{"formula": "MoNbS₂Se₂", "sg": "P-6m2", "case": "neutral S-on-Mo antisite (S_Mo), supercell of 24 atoms", "xc": "LDA", "remark": "doubtful: the cells may differ in a second way, such as a distortion that only some of them made, so their differences needn't come from the stated change", "density of states N(E) averaged over approximately EF ± 0.4 eV [states/eV per atom]": 0.536}
{"formula": "BeSeTe₂Zn₂", "sg": "P3m1", "xc": "r²SCAN", "E_form [eV/atom]": -0.61}
{"formula": "As₂Se₃", "case": "two-dimensional (2D) nanosheet", "xc": "PBEsol+D3(BJ)", "electron affinity [eV]": 4.52}
{"formula": "BaMnPF", "sg": "P4/nmm", "xc": "PET-OMat-S (machine-learned potential)", "cell volume per atom [Å3/atom]": 22.9, "experiment": "volume = 20.75 Å³/atom (293 K, diffraction)"}
{"formula": "GeSi₉Sn₂", "sg": "P3m1", "case": "neutral Si monovacancy (V_Si) (site 3 of 9), 48-atom cell, chemical potentials of the pure elements", "xc": "PBEsol", "E_f [eV]": 1.34}
{"formula": "CrFe2Ni5", "sg": "I4/mmm", "xc": "PBEsol", "remark": "doubtful", "density of states N(E) averaged over approximately EF ± 0.4 eV [states/eV per atom]": 0.985, "degree of spin polarisation around EF [%]": -54.75, "maximum atom-resolved spin moment [μ_B]": 2.572}
{"formula": "NbO₈TiW₂", "sg": "Cmm2", "xc": "BEEF-vdW", "density of states N(E) averaged over approximately EF ± 0.4 eV [states/eV per atom]": 0.348}
{"formula": "NiAs-type SeTi", "sg": "P6₃/mmc", "case": "Pd-on-Ti substitution (Pd_Ti), 1-in-18 replacement", "xc": "PET-OMat-S (machine-learned potential)", "substitution energy E_sub [eV]": 1.43}
{"formula": "Al₅AsSe₃Te", "sg": "Imm2", "xc": "r²SCAN-L", "E_form [eV/atom]": -0.37}
{"formula": "MoNb₃Ru(001) slab", "sg": "Cmcm", "case": "film thickness 9.0 Å", "xc": "PBEsol", "E_vac − EF [eV]": 4.47}
{"formula": "Au₂In₂Sn(10-10) slab", "sg": "P-3m1", "case": "film thickness 11.9 Å", "xc": "rev-vdW-DF2", "E_vac − EF [eV]": 4.38}
{"formula": "Fe₂MnNi(110) slab", "sg": "P4mm", "case": "film thickness 3.4 Å", "xc": "HSE06", "density of states N(E) averaged over approximately EF ± 0.2 eV [states/eV per atom]": 0.360, "degree of spin polarisation around EF [%]": -23.46, "maximum atom-resolved spin moment [μ_B]": 4.101}
{"formula": "half-Heusler RuSbZr", "case": "Pb-on-Sb substitution (Pb_Sb), dopant: Pb, 12.5%", "xc": "r²SCAN", "unit cell dimension a [Å]": 6.329, "mean dopant–neighbour distance over the 4 closest atoms [Å]": 2.790, "volumetric strain based on volume per atom [%]": 0.697}
{"formula": "VW3O8", "sg": "Immm", "xc": "PBEsol", "E_form [eV/atom]": -2.13}
{"formula": "Zn2Sn2NAs3", "sg": "P1", "xc": "PBEsol", "unit cell dimension a [Å]": 5.554, "lattice parameter b [Å]": 5.618, "lattice parameter c [Å]": 6.750, "volumetric mass density [g/cm^3]": 5.867, "mean nearest-neighbour (NN) spacing [Å]": 2.218, "average distance from N to its 4 nearest neighbors [Å]": 2.082}
{"formula": "Cd5HgSe5Te", "sg": "Cm", "xc": "HSE06", "calculated width of the largest electronic gap close to EF [eV]": 0.945, "calculated gap between the highest occupied and lowest unoccupied levels [eV]": 0.945}